Calculated properties

With PBEsol, we obtain for Cr2Co2AlGa (space group #39) ((2+2) SL) an energy of formation of -0.15 eV/atom. With PET-OMat-S (machine-learned potential), we obtain for Fe2Ni5Pd5 (space group #47) ((1+1) SL) an energy of formation of -0.04 eV/atom. With PBEsol, we obtain for MoCo2Ga (space group I4/mmm) an energy of formation of -0.12 eV/atom. With PBEsol, we obtain for Zr2Mn2Zn6CuHg (space group #160) ((2+2) SL) an energy of formation of -0.08 eV/atom. Calculations on TiNiPt2AlGa (space group Pmm2) (1 + 1 superlattice) with r²SCAN yield an energy of formation of -0.70 eV/atom. With MACE-MPA-0 (machine-learned potential), we obtain for PdPt2NiSiGe (space group P3m1) (1 + 1 superlattice) an energy of formation of -0.45 eV/atom. Calculations on Ti6NiPt (space group #200) ((1+1) SL) with PET-OMat-S (machine-learned potential) yield an energy of formation of -0.42 eV/atom. Calculations on orthorhombic lanthanum tantalate with MACE-MPA-0 (machine-learned potential) yield an energy of formation of -3.43 eV/atom. Calculations on Y3ZnN (space group #123) with PET-OMat-S (machine-learned potential) yield an energy of formation of -0.80 eV/atom. With MACE-MPA-0 (machine-learned potential), we obtain for ZnHg2TeSe2 (space group #36) an energy of formation of -0.33 eV/atom. With SevenNet-0 (machine-learned potential), we obtain for M'-type yttrium tantalate an energy of formation of -3.30 eV/atom. When it is measured, the formation enthalpy is -2067 kJ/mol, or -3.571 eV/atom (M' monoclinic, powder, 298 K, oxide melt solution calorimetry with literature oxide enthalpies). With SevenNet-l3i5 (machine-learned potential), we obtain for RbKNb2O6 (space group #38) ((1+1) SL) an energy of formation of -2.41 eV/atom. Calculations on La2ZnCdSi2 (space group #7) ((2+2) SL) with PET-MAD-S 1.6 (machine-learned potential) yield an energy of formation of -0.63 eV/atom. With r2SCAN+rVV10, we obtain for Hf3Zr3PtPd (space group R3) (1 + 1 superlattice) (remark: doubtful: it includes the strain energy of another functional's geometry) an energy of formation of -0.44 eV/atom. Calculations on 1T-chromium ditelluride with HSE06 (remark: doubtful: it includes the strain energy of another functional's geometry) yield an energy of formation of -0.36 eV/atom. Calculations on Al3SbTe2 (space group #139) with PBEsol yield an energy of formation of -0.17 eV/atom. With RPA@r2SCAN, we obtain for CoPdB2 (space group #26) ((1+1) SL) (remark: doubtful: it includes the strain energy of another functional's geometry) an energy of formation of -0.03 eV/atom. Calculations on Mg2TiNb2In (space group #38) ((1+1) SL) with PET-OMat-S (machine-learned potential) yield an energy of formation of 0.19 eV/atom. Calculations on NaScS2 (space group P3m1) with PBEsol yield an energy of formation of -1.77 eV/atom. With r²SCAN, we obtain for Sc4CuAuZnAl (space group #156) ((3+3) SL) an energy of formation of -0.50 eV/atom. With optB88-vdW, we obtain for TaNbRu2Co2Al2 (space group #115) ((1+1) SL) (remark: doubtful: it includes the strain energy of another functional's geometry) an energy of formation of -0.50 eV/atom. Calculations on Mg2RuCu (space group #123) with PET-OMAD-S (machine-learned potential) yield an energy of formation of 0.02 eV/atom. Calculations on CaPb2Te3 (space group Immm) with LDA (remark: doubtful: it includes the strain energy of another functional's geometry) yield an energy of formation of -0.78 eV/atom. Calculations on orthorhombic nickel germanide (space group #62) with LAK yield an energy of formation of -0.15 eV/atom. With AM05, we obtain for MgSc2O (space group #166) (remark: doubtful: it includes the strain energy of another functional's geometry) an energy of formation of -1.55 eV/atom. With PET-MAD-S 1.6+D3(BJ) (machine-learned potential), we obtain for PNBr2 (space group #36) an energy of formation of -0.56 eV/atom. With r²SCAN, we obtain for LiBaCaCuO4 (space group #25) ((2+2) SL) an energy of formation of -2.11 eV/atom. Calculations on CoFe3PdNi (space group #6) with r²SCAN (remark: doubtful: it includes the strain energy of another functional's geometry) yield an energy of formation of -0.02 eV/atom. Calculations on Sc4Te2SeS (space group #160) ((2+2) SL) with PBEsol yield an energy of formation of -1.55 eV/atom. Calculations on V2FeRu (space group #123) ((1+1) SL) with PET-OMat-S (machine-learned potential) yield an energy of formation of -0.17 eV/atom. Calculations on LaGaTeSe (space group #6) ((4+4) SL) with MS-PBEl (remark: doubtful: it includes the strain energy of another functional's geometry) yield an energy of formation of -1.24 eV/atom. With r2SCAN+D3(BJ)-ATM, we obtain for AuSF (space group #12) an energy of formation of -0.49 eV/atom.